Calculated properties

| Crystal | Symmetry | System | Functional | Remark | Result | experiment |
|---|---|---|---|---|---|---|
| orthorhombic KIF4 | Fmmm, No. 69 | Te substitutional on I, 1 in 4 | LDA | - | net spin moment of the cell 1 μB; largest spin moment on one atom 0.634 μB | - |
| defect chalcopyrite ZnAl2Se4 | - | neutral missing Al atom (site 1 of 2), 35-atom cell | r2SCAN | - | mean outward shift of the defect site's first shell of neighbours -0.424 Å; largest shift of a host atom 0.833 Å | - |
| monoclinic InGaAlBSb4 | Cm, No. 8 | Si substitutional on Ga, 1 in 4 | r2SCAN | - | density of states within about 0.4 eV of the Fermi level 0.117 states/eV per atom | - |
| rhombohedral Y3Au4 | R-3, No. 148 | neutral N interstitial, 28-atom cell, Au-rich | PBEsol | - | formation energy -0.5 eV | - |
| ScGaO3 | R32 | - | PBEsol | doubtful | hole mass (harmonic mean over directions) 1.377 m_e | - |
| rhombohedral GaSbSe2Te | R3m, No. 160 | free-standing 2D crystal, 2 layers | PBE+D3(BJ) | doubtful | work function 5.2 eV | - |
| Li2AgIn | F-43m | neutral Ag-on-Li antisite (next to 4 Ag and 4 Li), 32-atom cell | BLYP | - | density of states within about 0.4 eV of the Fermi level 0.333 states/eV per atom | - |
| monoclinic GeSiN2O (001) surface | P21, No. 4 | 14.4 Å film | LDA | - | ionization energy 6.8 eV | - |
| monoclinic MgTiO3 (100) surface | C2/m, No. 12 | 19.0 Å film | PBE+U | - | electron affinity 3.7 eV | - |
| trigonal WMo2CrN4 | P3m1, No. 156 | neutral missing Cr atom, 32-atom cell | PBE | doubtful | density of states within about 0.4 eV of the Fermi level 0.451 states/eV per atom | - |
| MnP-type RhGe (100) surface | - | 8.6 Å film | PET-MAD-S 1.6 (machine-learned potential) | - | surface energy 2.0 J/m² | - |
| ilmenite-type LiNbO3 (11-20) surface | - | 10.4 Å film | PBE | - | ionization energy 7.0 eV | - |
| orthorhombic CoNiB (110) surface | Fmmm, No. 69 | 7.1 Å film | vdW-DF | doubtful: it includes the strain energy of another functional's geometry | surface energy 2.3 J/m² | - |
| ScAlN2 | P4/mmm | (110) surface, 6.4 Å film | PBE | - | electron affinity 2.3 eV | - |
| orthorhombic Cu2GeSe3 | Imm2 | - | SevenNet-l3i5 (machine-learned potential) | - | volume 22 Å³ per atom | Cu2GeSe3 (Cc): volume = 21.48 Å³/atom (293 K, diffraction) |
| layered perovskite K2NiF4 | - | - | PBEsol | - | calculated widest gap near the Fermi level 1.668 eV; calculated gap between filled and empty levels 1.530 eV | - |
| rhombohedral CaGeSi (11-20) surface | R3m, No. 160 | 7.8 Å film | PBE | - | surface energy 0.9 J/m² | - |
| trigonal ordered Cd0.5Zn0.5O | P3m1, No. 156 | Al substitutional on Zn, under -2.4% of biaxial strain in the (0001) plane (on the ordered crystal's own axes), 1 in 9 | PBEsol | - | lattice constant a 3.292 Å; lattice constant c 5.758 Å; mean distance from the doped site to its 4 nearest neighbours 1.808 Å; change in volume per atom -0.025 % | - |
| cubic Fe3GaN | Pm-3m, No. 221 | - | PBE | doubtful | lattice constant a 3.719 Å; density 8.111 g/cm³; mean distance to the nearest neighbour 2.014 Å; mean distance from Fe to its 2 nearest neighbours 1.860 Å | a = 3.797 Å (powder, X-ray diffraction) |
| monoclinic ordered Sn0.75Si0.25O2 | C2, No. 5 | - | rigid-ion Morse (force field) | - | elastic Debye temperature 474.2 K | - |
| monoclinic ordered Hf0.5Ti0.5O2 | Pc, No. 7 | - | PBE | - | mean distance from Ti to its 5 nearest neighbours 1.948 Å | - |
| tetragonal Al3P2As (100) surface | I-4m2, No. 119 | 7.9 Å film | HSE06@PBE | - | electron affinity 4.0 eV | - |
| tetragonal LaNi2Si2 (100) surface | I4/mmm, No. 139 | 8.2 Å film | PBE | doubtful: it includes the strain energy of another functional's geometry | surface energy 1.4 J/m² | - |
| trigonal ordered Ga0.5Al0.5N | P3m1, No. 156 | neutral H interstitial, 36-atom cell | PBEsol | - | largest shift of a host atom 0.480 Å | - |